{"compound": "GaSb2", "space_group": "Pa-3", "method": "r2SCAN", "volume [Å³ per atom]": 26.5}
{"compound": "Ta2O5", "space_group": "I4/mmm", "system": "at 5 GPa", "method": "PBEsol", "volume [Å³ per atom]": 18.3, "experiment": "Ta2O5 (Pmmm) at ambient pressure: volume 12.73 Å³/atom (diffraction)"}
{"compound": "Cd3Hg3S5Se", "space_group": "P3m1", "method": "r2SCAN", "volume [Å³ per atom]": 26.4}
{"compound": "Co2B", "space_group": "I4/mcm", "system": "+2% biaxial strain in the (001) plane", "method": "SevenNet-0 (machine-learned potential)", "volume [Å³ per atom]": 8.8, "experiment": "unstrained Co2B (I4/mcm): volume 8.85 Å³/atom (diffraction)"}